Simulation summary

HSE06+D3 gives CuHgISe (P2$_1$2$_1$2$_1$) a theoretical electronic band gap of 1.75 eV.

HSE06 predicts that Se$_3$SnZr (Pnma) has a theoretical electronic band gap of 1.19 eV. Measurements on it find a band gap of 1.07 eV (orthorhombic needle-like phase, powder, diffuse reflectance).

r2SCAN predicts that MoO$_6$Ra$_2$Sr (Fm$\bar{3}$m) has a theoretical electronic band gap of 2.53 eV.

HSE06 predicts that Cs$_2$PSe$_5$ (P$\bar{1}$) has a theoretical electronic band gap of 2.33 eV.